First-principles data

formula, symmetry, case, method, remark, result, measured
AlRuTaTi, F-43m, pressurized to 2 GPa, PBE, -, lattice parameter a 6.312 angstrom; density 9.428 g cm⁻³; average nearest-neighbor distance ⟨d_NN⟩ 2.733 angstrom; average Al-site bond length (8 nearest neighbors) 2.733 angstrom, -
corundum vanadium sesquioxide, -, -, r2SCAN, -, net magnetization 0.52 μ_B/atom, -
Zn5Ge, R32, +0.75% biaxial strain in the (0001) plane, PET-OMat-S (machine-learned potential), doubtful: it relaxed to a cell whose proportions differ from the given one's by over 8%, E_strained − E_unstrained 0.294 meV per atom; average of the two in-plane principal stresses (tension taken as positive) 0.272 GPa, -
BrMgNZn, R3m, pressurized to 1 GPa, RPBE+D3, -, calculated E_g^dir 1.138 eV, -
Au5Sr, P6/mmm, uniaxially strained by -1.5% along [0001], LDA, without LO-TO splitting, highest Γ-point phonon frequency 207 cm^-1, -
CRu3Sn, Pm-3m, -, PBE, -, calculated E_gap 0.00 eV, -
ZrSeTe, -, sheet, PET-MAD-S 1.6 (machine-learned potential), -, average in-plane Young's modulus of the sheet 38.76 N/m, -
Hf3Se5Te, -, 2D slab, PBE, -, lattice parameter a 3.804 angstrom; lattice constant b 19.75 angstrom; average nearest-neighbor distance ⟨d_NN⟩ 2.698 angstrom; vertical height h between the lowest and highest atoms 3.459 angstrom; minimum first-shell distance around Hf 2.665 angstrom; longest center-to-vertex distance in the Hf coordination polyhedron 2.910 angstrom, -
Cd2OS, P4/mmm, (110) plane strained biaxially by -1%, PBE, doubtful: the gap is so narrow that the bands may be crossed or inverted, calculated E_gap 0.12 eV, -
HgY, Pm-3m, -, PBE, -, cell volume per atom 25.9 Å3/atom, volume = 24.96 Å³/atom (diffraction)
ordered Sc0.5In0.5N, P4/mmm, -, PET-OMat-S (machine-learned potential), -, enthalpy of formation -0.79 eV per atom, -
ordered CaS0.5Te0.5, P-6m2, -, MACE-MPA-0 (machine-learned potential), -, minimum optical phonon frequency ω_min at the Γ point (imaginary modes negative) 42.13 cm^-1, -
B1 silver chloride, -, -, GFN1-xTB (tight binding), -, bulk modulus B 63 GPa, "bulk modulus = 43.41 GPa (rock salt, 295 K, adiabatic, from single-crystal elastic constants, ultrasonic pulse)"
barium chloride (BaCl2), Pnma, -, PBEsol, -, "minimum optical phonon frequency ω_min at the Γ point (imaginary modes negative) 32.37 cm^-1; relative permittivity ε_r (electronic contribution, averaged over directions) 3.394; polarization-averaged long-wavelength refractive index 1.842", "refractive index = 1.73 (α, at 589 nm)"
AsIn3NP, P3m1, -, r2SCAN, -, minimum optical phonon frequency ω_min at the Γ point (imaginary modes negative) 39.58 cm^-1, -
selenium disulfide (SeS2), C2, (010) plane strained biaxially by -1%, PBE+D3(BJ), -, "minimum optical phonon frequency ω_min at the Γ point (imaginary modes negative) 77.20 cm^-1; relative permittivity ε_r (electronic contribution, averaged over directions) 8.834", -
cubic strontium chloride, -, -, PBE0@PBE, -, calculated E_gap 7.46 eV, band gap = 7.5 eV (Cl K and L2)
Hf2TiS3Se3, P3m1, -1.2% biaxial strain in the (0001) plane, PET-OMAD-S+D3(BJ) (machine-learned potential), -, E_strained − E_unstrained 2.529 meV per atom; average of the two in-plane principal stresses (tension taken as positive) -1.710 GPa, -
In2Ga2AlP5, F222, -, r2SCAN, -, density 4.094 g cm⁻³; average nearest-neighbor distance ⟨d_NN⟩ 2.411 angstrom, -
ordered In0.5Ga0.5Te, I4cm, -, SCAN, doubtful: it includes the strain energy of another functional's geometry, relative energy vs. the P3m1 polymorph 73.34 meV per atom, -
CuO4V, Imma, uniaxially strained by +3% along [001], PBE, -, cell volume per atom 12.2 Å3/atom, -
ordered Sn0.5Ge0.25Si0.25O2, C2, uniaxially strained by +3% along [100], HSE06@PBE, -, calculated E_gap 4.46 eV, -
niobium diantimonide (NbSb2), C2/m, (010) plane strained biaxially by -3.6%, PET-OMAD-S (machine-learned potential), -, E_strained − E_unstrained 37.60 meV per atom; average of the two in-plane principal stresses (tension taken as positive) -7.924 GPa, -
C3N4Ti7, R3m, (11-20) plane strained biaxially by +1.5%, r2SCAN, -, cell volume per atom 10.0 Å3/atom, -
Al3CuNiPt, P3m1, -, MACE-MPA-0 (machine-learned potential), -, enthalpy of formation -0.62 eV per atom, -
TiTa2NbCo8, R3m, +1.6% uniaxial strain along [0001], PBEsol, -, net magnetization 0.15 μ_B/atom, -
lanthanum oxide (La2O3), P-3m1, (10-10) plane strained biaxially by +1.2%, PET-MAD-S 1.6 (machine-learned potential), -, cell volume per atom 16.5 Å3/atom, unstrained La2O3 (Ia-3): volume = 18.62 Å³/atom (diffraction)
AlAs2B4N3, Cm, lattice fixed to that of AlB4N3P2, PBE, -, density of states within about 0.2 eV of the Fermi energy 0.173 states/eV per atom, -
ScSbTe3, P3m1, -, PBE+D3(BJ), -, electron band mass 1.56 m_0, -
ordered W0.25Mo0.75O2, P-6m2, uniaxially strained by +1% along [1-100], LDA, -, electron band mass 0.64 m_0, -
Hf5CuSn3, P63/mcm, -1% biaxial strain in the (0001) plane, PBE, doubtful: it includes the strain energy of another functional's geometry, E_strained − E_unstrained 15.07 meV per atom, -
zirconium ditelluride (ZrTe2), P-3m1, -, PBE+D3(BJ), -, density of states within about 0.2 eV of the Fermi energy 0.337 states/eV per atom; average band velocity magnitude at E_F 5.361 10⁵ m/s, -